Calculated properties

rock salt cadmium sulfide (Fm-3m, No. 225), -1% biaxial strain in the (110) plane by DFT (PBEsol) → average volume per atom 20 Å^3/atom; vs measured: unstrained CdS (F-43m): volume 24.81 Å³/atom (diffraction)
CsNaMoCl6 (P312, No. 149) by hybrid DFT (HSE06) → average volume per atom 35 Å^3/atom
CdBe3S3Se (Pmm2) by SevenNet-l3i5+D3(BJ) (machine-learned potential) → average volume per atom 17 Å^3/atom
CaMg3Sc2Ag6 (I4mm, No. 107) by r²SCAN+D3(BJ)-ATM → average volume per atom 20 Å^3/atom
Ta4Zr3TiSi4 (C2/m) by DFT (r2SCAN) → average volume per atom 17 Å^3/atom
CdI2-type vanadium diiodide by HSE06+D3 → average volume per atom 33 Å^3/atom
Ag3PdNi (P2/m, No. 10), at 16 GPa by DFT (PBEsol) → average volume per atom 14 Å^3/atom
NaAu2PSe4 (I222, No. 23), at 1.5 GPa by HISS → average volume per atom 25 Å^3/atom
ZrGeO4 (zirconium germanate) (Cmmm, No. 65), +1.5% biaxial strain in the (001) plane by MACE-MPA-0 (machine-learned potential) → average volume per atom 12 Å^3/atom; vs measured: unstrained ZrGeO4 (I41/a): volume 10.41 Å³/atom (diffraction)
CdHgZn2S4 (R3m, No. 160), -3% uniaxial strain along [11-20] by DFT (LDA) → average volume per atom 21 Å^3/atom
ScTi3N4 (Pm-3m, No. 221) by PBEsol+SOC → average volume per atom 10 Å^3/atom
kesterite Cu2ZnGeTe4 by PET-OMat-S (machine-learned potential) → average volume per atom 28 Å^3/atom
Mg3ZnO4 (R-3m, No. 166), -0.5% uniaxial strain along [0001] by DFT (PBEsol) → average volume per atom 9 Å^3/atom
ZrTiBSe (P-6m2, No. 187) by MACE-MPA-0 (machine-learned potential) → average volume per atom 16 Å^3/atom
In5AlSb4As2 (P3m1, No. 156) by PET-MAD-S 1.6 (machine-learned potential) → average volume per atom 32 Å^3/atom
Mg4SnS5 (Immm, No. 71) by DFT (r2SCAN) → average volume per atom 19 Å^3/atom
ZrCr5Ga2 (P-4m2, No. 115) by DFT (PBEsol) → average volume per atom 13 Å^3/atom
HfTaMoRu (P4mm, No. 99) by SevenNet-l3i5 (machine-learned potential) → average volume per atom 17 Å^3/atom
NiPd (R-3m, No. 166) by hybrid DFT (HSE06) (remark: doubtful) → average volume per atom 14 Å^3/atom
MgZnO2 (Pmmn, No. 59), +2% biaxial strain in the (100) plane by optB88-vdW → average volume per atom 10 Å^3/atom
Ca2Zn2AsS2Cl (Imm2, No. 44) by PET-MAD-S 1.6 (machine-learned potential) → average volume per atom 22 Å^3/atom
MgGa2O3Se (P1, No. 1) by SevenNet-l3i5 (machine-learned potential) → average volume per atom 16 Å^3/atom
SbFeO3 (Pm, No. 6) by TM (remark: not the ground state) → average volume per atom 13 Å^3/atom
YSc3S8 (P1, No. 1) by DFT (r2SCAN) → average volume per atom 21 Å^3/atom
Ir2GaAl (P4/mmm) by optB88-vdW → average volume per atom 14 Å^3/atom
chalcopyrite cadmium germanium arsenide by r²SCAN+SOC → average volume per atom 25 Å^3/atom
YAl2GaN4 (Pmm2, No. 25) by DFT (PBEsol) → average volume per atom 12 Å^3/atom
NaCa2PO (P4/mmm) by DFT (r2SCAN) → average volume per atom 19 Å^3/atom
HfMnAu4 (C2/m, No. 12) by r²SCAN+rVV10 → average volume per atom 17 Å^3/atom
W2Ti4C5Si (P3m1, No. 156) by DFT (PBEsol) → average volume per atom 11 Å^3/atom
AlB2P3 (P3m1), +0.75% uniaxial strain along [0001] by PBEsol+D3(BJ) → average volume per atom 14 Å^3/atom
tetragonal barium tungstate by DFT (r2SCAN) → average volume per atom 17 Å^3/atom